We ran DFT (PBEsol) on a (010)-oriented surface of Ta3O7F (space group Cmmm, no. 65) (5.3 Å thick film) and found that its electron affinity χ is 3.47 eV. When a (010)-oriented surface of NbRhO4 (space group P2/c, no. 13) (5.7 Å thick film) is calculated with HISS, the electron affinity χ is 5.19 eV. When a (010)-oriented surface of Mg6SSe5 (space group C2/m, no. 12) (17.2 Å thick film) is calculated with HSEsol, the electron affinity χ is 3.55 eV. We ran DFT (PBEsol) on the (100) surface of SrZnSb2 (space group I4/mmm) (4.4 Å film) and found that its electron affinity χ is 4.03 eV. We ran DFT (PBEsol) on a (110)-oriented surface of CsClF (space group I4/mmm, no. 139) (6.0 Å thick film) and found that its electron affinity χ is 2.70 eV. When a sheet of Mg2VBr6 (space group C2/m) (2 layers) is calculated with DFT-LDA, the electron affinity χ is 3.69 eV. We ran r2SCAN+D3(BJ)-ATM on a (010)-oriented surface of SnIn2TeO8 (space group Cmmm, no. 65) (10.5 Å thick film) and found that its electron affinity χ is 5.97 eV. We ran r2SCAN meta-GGA on a (001)-oriented surface of SnMgGe2O6 (space group C2/c, no. 15) (10.7 Å thick film) and found that its electron affinity χ is 3.10 eV. We ran HISS on a (110)-oriented surface of MnMgF4 (space group C2/c, no. 15) (9.2 Å thick film) and found that its electron affinity χ is 1.74 eV. We ran HISS+SOC on a (010)-oriented surface of Hg2CdS3 (space group Cc, no. 9) (18.6 Å thick film) and found that its electron affinity χ is 4.75 eV. We ran DFT (PBEsol) on a neutral Sn vacancy defect in a sheet of PtSnO4 (supercell of 36 atoms) (remark: doubtful) and found that its electron affinity χ is 7.28 eV. We ran HSE03 on a (010)-oriented surface of Ba2GeO2Te2 (space group P21/m, no. 11) (6.4 Å thick film) and found that its electron affinity χ is 2.77 eV. When a (010)-oriented surface of HgCsFCl2 (space group P21/m, no. 11) (6.7 Å thick film) is calculated with MS-B86bl (remark: doubtful: the cells may differ in a second way, such as a distortion that only some of them made, so their differences needn't come from the stated change), the electron affinity χ is 2.82 eV. We ran OFR2 on the (100) surface of CdSnO3 (space group Pnma) (11.2 Å film) and found that its electron affinity χ is 5.16 eV. When the (010) surface of CaP4 (space group P21/c) (7.7 Å film) is calculated with DFT (PBEsol), the electron affinity χ is 3.60 eV. When a (010)-oriented surface of TlMgCsTe2 (space group C2/m, no. 12) (7.0 Å thick film) is calculated with AM05, the electron affinity χ is 1.91 eV. We ran DFT-LDA on a (100)-oriented surface of Mg2BaAs2 (space group I4/mmm, no. 139) (12.9 Å thick film) and found that its electron affinity χ is 3.65 eV. We ran vdW-DF2 on a free-standing 2D crystal of Bi2CaS4 (space group R-3m, no. 166) (number of layers: 2) and found that its electron affinity χ is 5.43 eV. We ran r2SCAN meta-GGA on the (110) surface of MgZnTe2 (space group I-42d) (6.7 Å film) and found that its electron affinity χ is 3.38 eV. When a (010)-oriented surface of alpha-OsP4 (18.7 Å thick film) is calculated with HSE06 hybrid DFT, the electron affinity χ is 4.74 eV. In the lab, InSe (layered, R3m) shows an electron affinity of 4.45 eV (few layers). We ran HSE06@PBE on a sheet of ε-InSe (space group P-6m2) (2 layers) and found that its electron affinity χ is 4.32 eV. We ran r2SCAN meta-GGA on a (100)-oriented surface of ST12 Ge (slab thickness 11.9 Å, H-passivated) and found that its electron affinity χ is 3.77 eV. When a free-standing 2D crystal of VSe2H (space group R3m, no. 160) (number of layers: 3) is calculated with HSE06+D3(BJ), the electron affinity χ is 4.15 eV. We ran r2SCAN+D3(BJ)-ATM on a (11-20)-oriented surface of Al3GaN3As (space group P3m1, no. 156) (4.9 Å thick film) and found that its electron affinity χ is 3.82 eV. When a (10-10)-oriented surface of Sn3CdSe4 (space group R-3m, no. 166) (4.8 Å thick film) is calculated with HISS (remark: doubtful: the cells may differ in a second way, such as a distortion that only some of them made, so their differences needn't come from the stated change), the electron affinity χ is 3.93 eV. We ran DFT-LDA on a (11-20)-oriented surface of Ca3SeC3 (space group P-6m2, no. 187) (10.1 Å thick film) and found that its electron affinity χ is 2.99 eV. When a (100)-oriented surface of ordered Mg0.5Cd0.5S (space group Pna21, no. 33) (3.5 Å thick film) is calculated with r2SCAN meta-GGA, the electron affinity χ is 3.03 eV. When a free-standing 2D crystal of Al2Mg2Se3Te2 (space group P-3m1, no. 164) (number of layers: 1) is calculated with DFT-LDA, the electron affinity χ is 2.97 eV. When a thin film exposing the (110) face of Ti2La2O7 (slab thickness of about 12 Å, surface indexed in the ordered cell) is calculated with DFT (PBEsol), the electron affinity χ is 2.13 eV. When a free-standing 2D crystal of GaTaOCl4 (space group C2, no. 5) (number of layers: 1) is calculated with TM, the electron affinity χ is 4.98 eV. We ran r2SCAN+rVV10 on the (100) surface of Zr2N2O (space group I4/mmm) (6.0 Å film) and found that its electron affinity χ is 2.11 eV. We ran HISS on a (110)-oriented surface of Mg2Si3O8 (space group C2/m, no. 12) (9.4 Å thick film) and found that its electron affinity χ is 2.06 eV.